Task: estimate the PW91 result for CoF₂ [P4₂/mnm].
Answer: maximum local spin moment 2.584 μB
Measurements on it find an ordered moment of 2.57 μB (rutile, powder, for Co, neutron diffraction).

Q: What does PBEsol give for MgFe2O4 [I41/amd] (-1.6% uniaxial strain along [100])?
A: The maximum local spin moment is 3.706 μB, the total energy per atom referenced to zero strain is 1.461 meV/atom and the uniaxial stress (+ tensile, − compressive) is -2.401 GPa.
In experiments on MgFe2O4 (spinel, Fd-3m), the ordered moment is 2.48 μB (for Fe, Fe3+ on octahedral B site, 14 mol% Mg on A sites, neutron diffraction).

Q: What does r2SCAN give for K2NaCr8O17 [Cm]?
A: The maximum local spin moment is 2.630 μB.

Q: What does PBEsol give for NaFeBr₄ [P4/mmm]?
A: The maximum local spin moment is 3.477 μB.

Task: estimate the LAK result for Mn3O4 [Fdd2] (-2.4% uniaxial strain along [001]).
Answer: maximum local spin moment 4.347 μB
Measurements on unstrained Mn3O4 (hausmannite, I41/amd) find an ordered moment of 3.78 μB (for Mn, 29 K, tetrahedral A site).

Q: What does PBE give for ZrTa₂Ni₃Si₆ [Immm]?
A: The maximum local spin moment is 0.000 μB.

Q: What does HSE06 give for NaTiSSe [Pmm2] (+3% biaxial strain in (001), no Poisson relaxation)?
A: The maximum local spin moment is 0.967 μB.

Task: estimate the PBEsol result for K₂NiF₄ [I4/mmm] (+3.38% shear deformation between [100] and [001]).
Answer: maximum local spin moment 1.537 μB, total energy per atom referenced to zero strain 0.919 meV/atom and shearing stress 0.593 GPa
In the lab, unstrained K2NiF4 (K2NiF4 type, I4/mmm) shows an ordered moment of 2 μB (for Ni).

Q: What does r2SCAN give for K₂Fe₂As₂O₉ [P-1]?
A: The maximum local spin moment is 3.970 μB.

Task: estimate the LAK result for ordered CsFeCl₁.₅I₁.₅ [Cm].
Answer: maximum local spin moment 3.579 μB

Q: What does r2SCAN give for Fe₂NiV₆O₁₈ [P-1]?
A: The maximum local spin moment is 3.820 μB.

Q: What does revPBE give for VFeB [P-62m] (remark: doubtful)?
A: The maximum local spin moment is 0.478 μB.

Q: What does PBE+U give for AgNiAlF₆ [P321]?
A: The maximum local spin moment is 1.860 μB.

Task: estimate the PBE+U result for Sr₂MnGa₃O₈ [P2₁].
Answer: maximum local spin moment 3.790 μB

Q: What does rSCAN give for rhombohedral BiFeO₃ [R3c]?
A: The maximum local spin moment is 3.935 μB.
Experiment gives it an ordered moment of 4.11 μB (rhombohedrally distorted perovskite, single crystal, for Fe).

Q: What does AM05 give for ordered Sr₀.₅Ba₀.₅RuO₃ [Fm-3m] (remark: doubtful)?
A: The maximum local spin moment is 0.649 μB.

Task: estimate the r2SCAN result for CrBSnO5 [P3121].
Answer: maximum local spin moment 1.060 μB

Q: What does HSE03 give for HfWV2O8 [P2]?
A: The maximum local spin moment is 1.532 μB.

Task: estimate the revTPSS result for Bi₂FeAlO₆ [R3].
Answer: maximum local spin moment 3.991 μB

Q: What does r2SCAN give for Ca₂FeGe₂O₇ [P-42₁m]?
A: The maximum local spin moment is 3.590 μB.

Task: estimate the r2SCAN result for Sr2CrGaO5 [Ima2].
Answer: maximum local spin moment 2.810 μB

Q: What does PBEsol0 give for monoclinic double perovskite Ba₂NdNbO₆ [C2/m]?
A: The maximum local spin moment is 2.838 μB.

Task: estimate the LDA result for HgMnSeTe [P3m1].
Answer: maximum local spin moment 4.583 μB

Task: estimate the revPBE result for LiVF₄ [I4₁md].
Answer: maximum local spin moment 1.838 μB

Q: What does r2SCAN give for Cu₂NiSe₃ [P-6m2] (at 6 gigapascals)?
A: The maximum local spin moment is 0.636 μB.

Task: estimate the LDA result for molysite (FeCl₃) [R-3] (uniaxial strain ∥ [11-20]: +3%) (remark: not the ground state).
Answer: maximum local spin moment 3.867 μB, total energy per atom referenced to zero strain 2.452 meV/atom and uniaxial stress (+ tensile, − compressive) 1.278 GPa
Experimentally, unstrained FeCl3 (R-3) has an ordered moment of 4.3 μB (for Fe, 4.2 K, neutron diffraction).

Q: What does vdW-DF-cx give for MnHfO2Br2 [Cmm2]?
A: The maximum local spin moment is 4.392 μB.

Task: estimate the PBE+U result for Ca2CrV2O9 [P21].
Answer: maximum local spin moment 1.070 μB

Task: estimate the r2SCAN result for Ca2FeMoO6 [P21/c].
Answer: maximum local spin moment 3.710 μB
Measurements on it find an ordered moment of 4 μB (for Fe, neutron diffraction).

Q: What does RPBE+D3 give for BeCe₂As₂Te [P-6m2] (at 1.5 gigapascals)?
A: The maximum local spin moment is 0.902 μB.

Q: What does vdW-DF-C09 give for CdCl2-type CoCl2 [R-3m]?
A: The maximum local spin moment is 2.464 μB.
Measurements on it find an ordered moment of 3 μB (for Co, neutron diffraction).

Q: What does PBE give for Lu5Cr2In2Al2 [Pbam]?
A: The maximum local spin moment is 2.950 μB.